First-principles data

Crystal & Symmetry & System & Method & Remark & Result & expt. \\
\hline
intermetallic FeIr2Ni & P4/mmm & - & SevenNet-l3i5 (machine-learned potential) & not the ground state & volume 12.7 Å³ per atom & - \\
gallium aluminum arsenide (GaAl2As3) & P3m1 & under uniaxial strain of -1.6% in the [1-100] direction & HSE06@PBE & - & calculated band gap 1.88 eV & - \\
cubic tungsten trioxide & - & (001) in-plane biaxial strain of +2% & HSE & - & calculated band gap 1.43 eV & WO3 (P21/c): band gap 2.7 eV (n-type) \\
B20-type manganese monogermanide & - & (001) in-plane biaxial strain of +1.5% & GGA-PBE & - & net magnetic moment 1.02 μB per atom & unstrained MnGe (B20, P213): saturation moment per atom 0.95 μB (in a saturating field, 5 K, approximate; field-induced technical saturation above about 13 T, helimagnet, magnetization curves) \\
intermetallic BiCuCoSn & P3m1 & - & GGA-PBEsol & - & formation energy 0.03 eV per atom & - \\
β-gallium oxide & C2/m & +3% (001) biaxial strain, out-of-plane dimension fixed & HSE06@PBE & - & calculated band gap 3.07 eV & unstrained Ga2O3 (monoclinic, C2/m): band gap 4.9 eV \\
SnCdO2 & P4mm & - & HSE06+D3(BJ)-ATM & - & calculated band gap 1.21 eV & - \\
rhombohedral BiAlO3 & R3c & -2.4% uniaxial strain along [0001] & GLLB-SC & - & calculated smallest direct gap 4.994 eV & - \\
B2Nb2SO7 & Cm & - & GGA-PBEsol & - & volume 10.0 Å³ per atom & - \\
ordered TiGe0.5Si0.5 & C222 & - & GGA-PBEsol & - & density of states within about 0.2 eV of the Fermi level 0.388 states/eV per atom; mean Fermi velocity 3.722 10⁵ m/s & - \\
alpha-lead dioxide & - & (100) in-plane biaxial strain of +2% & GGA-PBEsol & - & energy relative to the unstrained cell 2.884 meV/atom; mean in-plane stress, positive in tension 1.868 GPa & - \\
iron lead tantalum oxide (FePb2TaO6) & C2/m & - & PBEsol+U & - & net magnetic moment 0.50 μB per atom & - \\
cubic potassium hexabromoplatinate(IV) & - & in the K2PtCl6 lattice & GGA-PBE & without LO-TO splitting & highest zone-center phonon frequency 242 cm⁻¹ & unstrained K2PtBr6 (cubic, Fm-3m): highest zone-centre phonon 251 cm⁻¹ (powder, infrared and INS) \\
palladium bismuth selenide (Pd3Bi2Se2) & R-3m & - & SevenNet-l3i5 (machine-learned potential) & - & bulk modulus 69 GPa & - \\
Ni3B & R-3c & on the lattice of Ni3C & GGA-PBE & doubtful & density of states within about 0.2 eV of the Fermi level 0.467 states/eV per atom & - \\
Pt7NiGe3Si5 & Pm & +1.2% biaxial strain in the (001) plane & r²SCAN & - & density of states within about 0.4 eV of the Fermi level 0.251 states/eV per atom & - \\